Relaxed structures from a DFT study of interstitial Au in TeO2 (P41212)

They can include metastable forms and reference structures, such as a clean host or a free molecule. Learned potentials proposed many of the starting structures, and made any amorphous part.

A periodic cell (AuO32Te16, atomic moments summing to 0.8 μB), relaxed in r2SCAN with forces of up to 0.15 eV/Å left:
49
Lattice="-9.6885 0 0 0 -9.6885 0 -4.8443 -4.8443 7.7035" pbc="T T T"
Te -9.565 -9.606 0.026
O -6.064 -7.61 0.044
Te -9.569 -4.652 0.021
Te -4.693 -4.676 0.061
Te -4.591 -9.723 0.186
O -3.116 -1.173 0.394
O -3.232 -6.165 0.492
O -8.021 -1.216 0.529
O -8.042 -5.89 0.619
O -9.011 -8.432 1.402
O -4.091 -3.675 1.53
O -9.066 -3.538 1.483
O -4.087 -8.603 1.632
Te -2.538 -7.169 1.932
Te -7.394 -7.126 1.863
Te -7.448 -2.275 1.972
Te -2.466 -2.423 2.105
O -10.846 -5.623 2.183
O -6.217 -10.226 2.353
O -6.053 -5.516 2.398
O -10.944 -10.393 2.583
O -3.811 -11.319 3.186
O -8.53 -6.483 3.331
O -8.53 -11.419 3.402
O -3.589 -6.534 3.362
Te -9.829 -5.008 3.659
O -11.616 -3.514 3.651
Te -5.117 -9.623 3.75
Te -9.802 -9.771 3.913
Te -4.995 -4.977 3.851
O -6.717 -8.484 4.346
O -6.694 -3.752 4.398
O -11.408 -8.565 4.452
O -5.688 -10.845 5.113
O -10.53 -6.006 5.103
O -5.52 -6.153 5.218
O -10.21 -10.909 5.409
Au -3.778 -11.677 5.592
Te -7.254 -12.31 5.807
Te -11.961 -7.368 5.814
Te -7.152 -7.353 5.817
Te -11.225 -12.607 5.868
O -13.256 -4.301 6.326
O -13.204 -8.972 6.372
O -8.352 -8.981 6.396
O -8.543 -4.044 6.401
O -5.977 -12.777 7.115
O -5.927 -7.867 7.136
O -10.761 -7.808 7.209
